Calculated properties

orthorhombic ZnIn2Se4 (Aem2, No. 39) | PW91 | atomic volume 28.0 Å^3/atom [expt.: ZnIn2Se4 (I-4): volume 26.60 Å³/atom (diffraction)]
PdRu3 (Pm-3m) | MACE-MPA-0 (machine-learned potential) | atomic volume 14.2 Å^3/atom
rhombohedral AlGaS3 (R3c, No. 161) | DFT-LDA | atomic volume 17.2 Å^3/atom
cubic Ba2ZrSnO6 (Fm-3m, No. 225) | GGA-PBE | atomic volume 14.9 Å^3/atom
hexagonal MgCo6P4 (P-6m2, No. 187) | PET-OMat-S (machine-learned potential) | atomic volume 11.4 Å^3/atom [expt.: volume 11.62 Å³/atom (diffraction)]
cubic RuTeSe (P2_13, No. 198) | WC | atomic volume 20.2 Å^3/atom
MgZnGe2O6 (R3) | SevenNet-l3i5 (machine-learned potential) | atomic volume 10.2 Å^3/atom
trigonal AuInTe2 (P3m1, No. 156) | PET-OMat-S (machine-learned potential) | atomic volume 34.8 Å^3/atom